DFT results

formula & space group & system & theory & remark & result & experiment \\
\hline
In2AlP2Sb & No. 8 & tin-for-antimony substitution (Sn_Sb), on 1 of 5 sublattice sites & r2SCAN meta-GGA & doubtful & net spin moment of the cell 0.000 μB; largest spin moment on one atom 0.000 μB & - \\
Ti7CN6 & C2/m & neutral Ti vacancy (site 3 of 4), 42-atom cell, from the pure elements & DFT-LDA & doubtful: it includes the strain energy of another functional's geometry & formation energy 4.18 eV & - \\
Hf7Nb12Mo2W7C21 & No. 1 & dopant pair: middle & rev-vdW-DF2 & doubtful: it includes the strain energy of another functional's geometry & interaction energy of the pair (negative for attraction) 0.939 eV & - \\
Sc2Ti2Cu8In3Ga & I4/mmm & - & DFT (PBEsol) & - & density of states within about 0.4 eV of the Fermi level 0.608 states/eV per atom; spin polarisation near the Fermi level 12.95 %; largest spin moment on one atom 0.270 μB; energy of mixing from ScTiCu4In2 and ScTiCu4Ga2 in the P4/mmm structure 8.160 meV/atom & - \\
(110) La2Ni2O5 surface & No. 84 & slab thickness = 9.3 Å & HSE06 hybrid DFT & - & electron affinity 1.60 eV & - \\
weberite-type Y3TaO7 & No. 20 & - & OFR2 & - & volume 13.1 Å³/atom & volume 13.17 Å³/atom (diffraction) \\
ordered Hf0.5Zr0.5C & No. 164 & neutral vacancy on the zirconium sublattice (V_Zr) (site 1 of 2), calculated in a cell of 36 atoms & r2SCAN meta-GGA & - & mean outward shift of the defect site's first shell of neighbours 0.135 Å; largest shift of a host atom 0.140 Å & - \\
(100) ordered BaSe0.8Te0.2 surface & No. 71 & slab thickness = 4.7 Å & DFT (PBEsol) & - & calculated smallest direct gap 2.381 eV & - \\
Ni7Al3 & C2/m & (010) surface, 5.4 Å film & r2SCAN meta-GGA & - & work function 4.75 eV & - \\
Fe3Co2Ni7 & No. 47 & - & DFT (PBEsol) & - & density of states within about 0.4 eV of the Fermi level 0.831 states/eV per atom; spin polarisation near the Fermi level -50.19 %; largest spin moment on one atom 2.719 μB & - \\
(10-11) Pd2Ni3 surface & No. 166 & slab thickness = 6.8 Å & r2SCAN+rVV10 & - & work function 4.76 eV & - \\
GaAl7As4Sb4 & No. 146 & neutral gallium on the arsenic site (Ga_As) (next to 3 Al and 1 Ga), relative to the pure elements, supercell of 32 atoms & LAK & doubtful: it includes the strain energy of another functional's geometry & formation energy 1.67 eV & - \\
LaPdAgSn2 & No. 129 & - & MACE-MPA-0 (machine-learned potential) & - & formation energy -0.67 eV/atom & - \\
GdCuO2 & No. 194 & indium-for-gadolinium substitution (In_Gd), on 1 of 8 sublattice sites & r2SCAN meta-GGA & - & net spin moment of the cell 49 μB; largest spin moment on one atom 6.913 μB & - \\
LaYRu4 & No. 216 & neutral vacancy on the yttrium sublattice (V_Y), relative to the pure elements, supercell of 24 atoms & r2SCAN meta-GGA & - & formation energy 2.71 eV & - \\
WV2IrO8 & No. 44 & - & BLYP & - & density of states within about 0.4 eV of the Fermi level 0.338 states/eV per atom; spin polarisation near the Fermi level 70.96 %; largest spin moment on one atom 1.513 μB & - \\